First-principles data

Crystal & Space group & System & Functional & Remark & Result & observed \\
\hline
UAl3 & Pm-3m & - & HSE & - & total magnetic moment per atom 0.00 μ_B/atom & - \\
ordered Mo₀.₅W₀.₅Pt₂ & No. 12 & (100) in-plane biaxial strain of +0.8% & r²SCAN & - & volume per atom 15.3 Å³/atom & - \\
MgCa₂AsN & No. 123 & - & r²SCAN & - & Hill shear modulus 62.17 GPa; Hill-averaged Young's modulus 145.6 GPa; elastic tensor component C11 159.1 GPa; elastic tensor component C12 18.00 GPa; elastic tensor component C13 35.91 GPa; elastic tensor component C33 167.1 GPa & - \\
chalcopyrite silver aluminium selenide & - & uniaxial strain ε = +0.5% along [001] & HSE03 & - & computed energy gap 2.12 eV & unstrained AgAlSe2 (chalcopyrite, I-42d): band gap 2.55 eV \\
C14H14N4O4 & P-1 & at 4 GPa & GLLB-SC & - & computed energy gap 3.16 eV & - \\
NdSH & No. 129 & - & GGA-PBEsol & - & ΔHf -1.55 eV per atom & - \\
Cr₂PdTe₄ & No. 12 & - & GGA-PBEsol & not the ground state & computed energy gap 0.00 eV & - \\
TaSi₄C₅ & No. 156 & - & GFN1-xTB (tight binding) & doubtful: the cell is unstable against strain in DFT & compression modulus 184 GPa & - \\
Pb4CdSe2Te3 & R3m & - & r²SCAN & - & volume per atom 40.5 Å³/atom & - \\
Ni₂Pd₅Si₂Ge₂ & No. 156 & - & GGA-PBEsol & - & ΔHf -0.42 eV per atom & - \\
LiIn3P2Te2 & P-4m2 & - & r²SCAN & - & harmonic mean of the directional hole effective masses 0.306 m₀ & - \\
AlTlPAs & No. 8 & constrained to the InAlPAs lattice & GGA-PBEsol & - & computed minimum vertical band gap 0.367 eV & - \\
NbCs₃O₈ & No. 121 & constrained to the Rb₃NbO₈ lattice & DFT-LDA & - & computed minimum vertical band gap 3.067 eV & - \\
Ru₂MoNb₃ & No. 123 & +2% equibiaxial strain in (001), other strain components zero & r²SCAN & - & mean NN distance 2.765 angstrom; minimum first-shell distance around Mo 2.774 angstrom; maximum first-shell bond length around molybdenum 2.774 angstrom & - \\
LiCoSi2O6 & R3 & - & CHGNet 0.3.0 (machine-learned potential) & - & elastic tensor component C44 92.36 GPa; VRH Poisson's ratio 0.285; longitudinal wave speed cL in a polycrystal 8.599 km s⁻¹; S-wave velocity of the polycrystalline material 4.714 km s⁻¹; Debye temperature ΘD from the average sound velocity 777.1 K & - \\
TiTa₂SiC₄ & No. 156 & - & PET-MAD-S 1.6 (machine-learned potential) & - & elastic tensor component C44 91.00 GPa; VRH Poisson's ratio 0.314; longitudinal wave speed cL in a polycrystal 6.285 km s⁻¹; S-wave velocity of the polycrystalline material 3.276 km s⁻¹; Debye temperature ΘD from the average sound velocity 465.4 K & - \\
Hg₂Cd₃Se₂Te₃ & No. 8 & - & Stillinger-Weber (force field) & without LO-TO splitting & highest phonon wavenumber at q = 0 (without LO–TO splitting) 239 cm⁻¹ & - \\
Mn₂MgB₂ & No. 139 & - & MACE-MPA-0 (machine-learned potential) & - & elastic tensor component C44 79.41 GPa; VRH Poisson's ratio 0.293 & - \\
HfZr2TiO8 & C222 & +3% biaxial strain in the (010) plane & DSH & - & computed energy gap 5.47 eV & - \\
Hf2Pt2S3Se5 & P3m1 & +2% uniaxial strain along [1-100] & rev-vdW-DF2 & doubtful: the gap is so narrow that the bands may be crossed or inverted & computed energy gap 0.07 eV & - \\
D0a Ni₃Nb & - & -3% uniaxial deformation along [100], cell otherwise fixed & r²SCAN+rVV10 & - & average DOS within approximately ±0.2 eV of the Fermi level 0.600 states/eV per atom; strain energy 14.25 meV/atom; uniaxial stress (tension positive) -13.18 GPa & - \\
Cs2KCrF6 & Fm-3m & - & PBEsol+SOC & - & largest atomic spin magnetic moment 2.793 μ_B; max. abs. orbital moment on a single atom 0.035 μ_B & - \\
HgCd₅O₆ & No. 12 & (001) in-plane biaxial strain of -0.8% & optB88-vdW & - & volume per atom 13.4 Å³/atom & - \\
AlCo₂Ta₂As & No. 40 & - & GGA-PBEsol & - & volume per atom 15.2 Å³/atom & - \\
CuAlTe2 & I-42d & -0.8% uniaxial strain along [100] & GGA-PBEsol & - & harmonic mean of the directional hole effective masses 0.261 m₀; strain energy 0.257 meV/atom; uniaxial stress (tension positive) -0.360 GPa & - \\
Nb2O5 & P-1 & - & rev-vdW-DF2 & doubtful: a label or description may not fit the structure that was computed & volume per atom 13.3 Å³/atom & Nb2O5 (C2/c): volume 11.91 Å³/atom (diffraction) \\
cadmium pyroarsenate & No. 2 & - & rSCAN & - & lowest photon energy hν with α ≥ 10 μm⁻¹ 4.405 eV; optical reflectance for 589 nm light 9.636 %; refractive index at 589 nm 1.900; extinction coefficient at 589 nm 0.000; refractive index at 193 nm 1.918; extinction coefficient at 193 nm 0.613 & - \\
InRh₇ & No. 225 & - & HSE & - & compression modulus 256 GPa & - \\
Cu₄Cd₃Rh & No. 139 & - & GGA-PBEsol & - & volumetric mass density 9.902 g/cm^3; mean NN distance 2.667 angstrom; lattice parameter along the a axis 3.976 angstrom; c-axis length 14.73 angstrom & - \\
V₂ZrMoSe₈ & No. 10 & under an applied pressure of 1 GPa & r²SCAN+D3(BJ) & - & lattice parameter along the a axis 6.032 angstrom; unit-cell parameter b 3.482 angstrom; c-axis length 11.98 angstrom; volumetric mass density 6.078 g/cm^3; mean NN distance 2.542 angstrom; average distance from the Mo site to its 6 nearest neighbors 2.572 angstrom & - \\
BaVS3 & Cmc21 & - & GGA-PBEsol & - & total magnetic moment per atom 0.10 μ_B/atom & - \\
Al₂Cr₅CN₂ & No. 166 & spin-restricted & HSE & doubtful: it includes the strain energy of another functional's geometry & energy relative to the FM-initialized state 894.1 meV per Cr atom & - \\